First-principles data

With PBEsol, we obtain for triclinic Ga4Al2P3As3 (#1) (uniaxial [010] strain of -3%) a volume of 21.1 Å³ per atom.
Calculations on rhombohedral silver cobaltite (AgCoO2) (#166) (uniaxial [0001] strain of +1.5%) with PBEsol yield a volume of 10.8 Å³ per atom.
Calculations on rhombohedral AlYN2 (#166) with rev-vdW-DF2 yield a volume of 11.6 Å³ per atom.
Calculations on rhombohedral Zn3Cd5SSe7 (#160) with PBEsol yield a volume of 25.5 Å³ per atom.
Calculations on MnSbTe3 (C2/m) with LDA yield a volume of 28.2 Å³ per atom.
Calculations on stannite copper cadmium germanium selenide (#121) with r²SCAN yield a volume of 23.1 Å³ per atom.
With PET-MAD-S 1.6 (machine-learned potential), we obtain for orthorhombic NbCu (#63) a volume of 14.8 Å³ per atom.
With r²SCAN+rVV10, we obtain for wurtzite cadmium(II) selenide a volume of 28.5 Å³ per atom. Measurements on CdSe (P63mc) find a volume of 28.05 Å³/atom (diffraction).
With MACE-MPA-0+D3(BJ) (machine-learned potential), we obtain for cubic PbZrBa2O6 (#225) a volume of 15.6 Å³ per atom.
With PET-OMAD-S+D3(BJ) (machine-learned potential), we obtain for orthorhombic Ga2B4N3P3 (#38) a volume of 13.2 Å³ per atom.
Calculations on orthorhombic HgCd3S2Se2 (#25) ((100) biaxial strain, ε = +0.75%) with MACE-MPA-0 (machine-learned potential) yield a volume of 28.7 Å³ per atom.
Calculations on orthorhombic AlCu2Ag2 (#71) ((100) biaxial strain, ε = +1.2%) with PBE yield a volume of 15.1 Å³ per atom.